Computed values

According to GFN1-xTB (tight binding), Sn3Si2 [Imm2] has a mean atomic volume of 27.9 A^3/atom. According to GGA-PBEsol, La2CdAs4 [P-4m2] has a mean atomic volume of 24.4 A^3/atom. According to HSE06 hybrid DFT, AgLuTe2 [P-3m1] has a mean atomic volume of 28.3 A^3/atom. According to r2SCAN meta-GGA, TaNb5S8 [Pm] has a mean atomic volume of 19.4 A^3/atom. At the GGA-PBEsol level, Sc4Pb5Ge3 [Cm] shows a mean atomic volume of 22.5 A^3/atom. At the PET-OMat-S (machine-learned potential) level, Ti3C [Immm] shows a mean atomic volume of 14.6 A^3/atom. According to r2SCAN meta-GGA, NbCo3Al2 [P4/mmm] has a mean atomic volume of 12.1 A^3/atom. At the LDA+U level, LaTiSnO6 [I-4] shows a mean atomic volume of 13.3 A^3/atom. At the HSE06 hybrid DFT level, SnGeO4 [C2/m] shows a mean atomic volume of 13.1 A^3/atom. At the N12 level, Hf3Pd3BiSb2 [P-62m] shows a mean atomic volume of 19.4 A^3/atom. At the HSE06 hybrid DFT level, Be2MgZn5S8 [Amm2] shows a mean atomic volume of 18.6 A^3/atom. At the GGA-PBEsol level, NaLiC2N2 [Pmc21] shows a mean atomic volume of 21.4 A^3/atom. According to PET-OMAD-S+D3(BJ) (machine-learned potential), KLiAg2I4 [I222] has a mean atomic volume of 30.2 A^3/atom. In experiments on YCuS2 (Pnma), the volume is 21.06 Å³/atom (diffraction). At the GGA-PBEsol level, YCuS2 [P2_12_12_1] shows a mean atomic volume of 19.2 A^3/atom. According to r²SCAN+D3(BJ), TaSe2H [R3m] has a mean atomic volume of 16.9 A^3/atom. According to GGA-PBEsol, Pd11PtAl4 [Amm2] has a mean atomic volume of 14.3 A^3/atom.